Task: estimate the r2SCAN+D4 result for the (010) face of Na2TlAs [P2_1/m, no. 11] (11.3 Å thick film).
Answer: calculated smallest direct gap 0.954 eV

Q: What does HSE06 hybrid DFT give for the (110) face of ZnAl [P4/mmm, no. 123] (7.9 Å thick film) (remark: doubtful: it includes the strain energy of another functional's geometry)?
A: The surface energy is 0.94 J/m2.

Task: estimate the HSE06 hybrid DFT result for a (11-20) film of MgSn2As2 (about 8 Å thick (on the ordered crystal's own axes), with Zn for the outermost Sn).
Answer: calculated smallest direct gap 1.099 eV

Task: estimate the DFT (PBEsol) result for the (010) face of Ti4FeNi [Cmmm, no. 65] (14.3 Å thick film).
Answer: work function 3.87 eV

Q: What does rSCAN give for the (001) face of KCl3 (potassium trichloride) [P-1, no. 2] (22.8 Å thick film)?
A: The calculated band gap is 2.70 eV.

Q: What does HSE06 hybrid DFT give for an Al atom occupying a Ga lattice site (site 4 of 8) in Ga2AsSb [Cm, no. 8] (1 of 24 replaced) (remark: doubtful: the cell isn't fully relaxed)?
A: The substitution energy is -0.10 eV.

Q: What does PET-OMat-S+D3(BJ) (machine-learned potential) give for the neutral Al vacancy (site 2 of 2) in Zn3Al2Sn3N8 [P-4, no. 81] (32-atom cell, chemical potentials of the pure elements) (remark: doubtful: the cell, or its vacuum, may be too small for this result)?
A: The defect formation energy is 8.20 eV.

When NbC (Fm-3m) is measured, the volume is 11.16 Å³/atom (diffraction).
Task: estimate the MACE-MPA-0 (machine-learned potential) result for rock-salt niobium monocarbide [Fm-3m, no. 225].
Answer: volume 11.4 Å³/atom

Q: What does vdW-DF3-opt2 give for the (001) face of Hf2TiNi2 [Immm, no. 71] (4.2 Å thick film)?
A: The work function is 3.62 eV.

Task: estimate the DFT (PBEsol) result for a Lu atom occupying a Mo lattice site in wolframite-type nickel molybdate [P2/c, no. 13] (1 of 8 replaced) (remark: not the ground state).
Answer: net spin moment of the cell 12.92 μB and largest spin moment on one atom 1.406 μB

Q: What does DFT (PBEsol) give for neutral Au on the Sn site (site 4 of 4) in Au3Cu5Sn8 [P-3m1, no. 164] (supercell of 48 atoms)?
A: The density of states within about 0.4 eV of the Fermi level is 0.342 states/eV per atom.

Q: What does HISS give for the (10-10) face of Sc4Rh2CoPd [R-3m, no. 166] (6.5 Å thick film) (remark: doubtful: it includes the strain energy of another functional's geometry)?
A: The surface energy is 1.82 J/m2.

Q: What does MACE-MPA-0 (machine-learned potential) give for Ru4Rh3Ni [P-6m2]?
A: The volume is 13.7 Å³/atom.

Task: estimate the PET-MAD-S 1.6+D3(BJ) (machine-learned potential) result for InGaSe2 [Pmma, no. 51].
Answer: volume 27.1 Å³/atom

Q: What does DFT (PBEsol) give for the neutral Cr self-interstitial in CrSnO4 [I-4m2, no. 119] (supercell of 30 atoms)?
A: The largest shift of a host atom is 0.262 Å.

Q: What does r2SCAN meta-GGA give for a (110) film of AuZn2Ga (about 7 Å thick, with Ni for the outermost Au)?
A: The work function is 4.50 eV.